Simulation summary

formula; space group; case; method; remark; result; experiment
strontium stannate; P4/mbm; -; rigid-ion Morse (force field); -; volume 13.4 Å³ per atom; SrSnO3 (Pnma): volume = 13.13 Å³/atom (diffraction)
SnSi; Pmma; -3% biaxial strain in the (010) plane; MACE-MPA-0 (machine-learned potential); -; volume 26.4 Å³ per atom; -
ordered Ba₀.₅Sr₀.₅RuO₃; Fm3̄m; -; GGA-PBE; -; volume 12.9 Å³ per atom; -
ordered MgGa₀.₅Al₁.₅O₄; Cm; ε_[010] = +1.5%, uniaxial; GGA-PBEsol; -; volume 10.1 Å³ per atom; -
ordered PbHf₀.₅Zr₀.₅O₃; P4/mmm; -; LDA; doubtful; mean electron effective mass 0.26 electron masses; -
Ti₂NbCN₂; Imm2; fixed Ti₂HfCN₂ cell; GGA-PBEsol; -; "mean distance to the nearest neighbour 2.138 Å; mean distance from the Nb site to its 6 nearest neighbours 2.197 Å"; -
FeNiN; P4/mmm; +0.5% biaxial strain in the (001) plane; GGA-PBE; -; "lattice constant a 2.819 Å; lattice constant c 3.715 Å; density 7.229 g/cm³; mean distance to the nearest neighbour 1.903 Å; shortest distance from Ni to its first shell of neighbours 1.857 Å; longest distance from Ni to its first shell of neighbours 1.857 Å"; unstrained FeNiN (filled-up AuCu I type (tP3), P4/mmm): a = 2.83, c = 3.713 Å
NbN; P63mc; -; WC; -; "density of states within about 0.2 eV of the Fermi level 0.300 states/eV per atom; mean Fermi velocity 3.257 10⁵ m/s"; -
Pb₂TiMoO₆; Fm3̄m; -; GGA-PBE; -; "density of states within about 0.2 eV of the Fermi level 0.389 states/eV per atom; spin polarisation near the Fermi level 17.35 %"; -
TiTaO₄; P4̄m2; -; SevenNet-l3i5 (machine-learned potential); -; formation energy -2.74 eV per atom; -
NaSn₃; Pm3̄m; -; GGA-PBE; doubtful; mean Fermi velocity 7.112 10⁵ m/s; -
Hf₂ZrVS₈; P3̄m1; -; PBE+D3(BJ); -; volume 20.4 Å³ per atom; -
La2YLuO6; P3m1; -2.25% biaxial strain in the (0001) plane; GGA-PBEsol; -; volume 14.1 Å³ per atom; -
ordered Zr₀.₅Ti₀.₅Si; P2₁/m; (100) in-plane biaxial strain of +1%; GGA-PBEsol; -; volume 16.2 Å³ per atom; -
AsSb₃; Cm; (100) in-plane biaxial strain of +1%; LDA; -; "energy relative to the unstrained cell 1.201 meV/atom; mean in-plane stress, positive in tension 0.786 GPa"; -
BaSiN2; R3m; -; PET-MAD-S 1.6+D3(BJ) (machine-learned potential); doubtful: the cell is unstable against strain in DFT; "elastic constant C11 146.8 GPa; elastic constant C12 76.55 GPa; elastic constant C13 40.07 GPa; elastic constant C33 232.8 GPa; elastic constant C44 -42.73 GPa"; -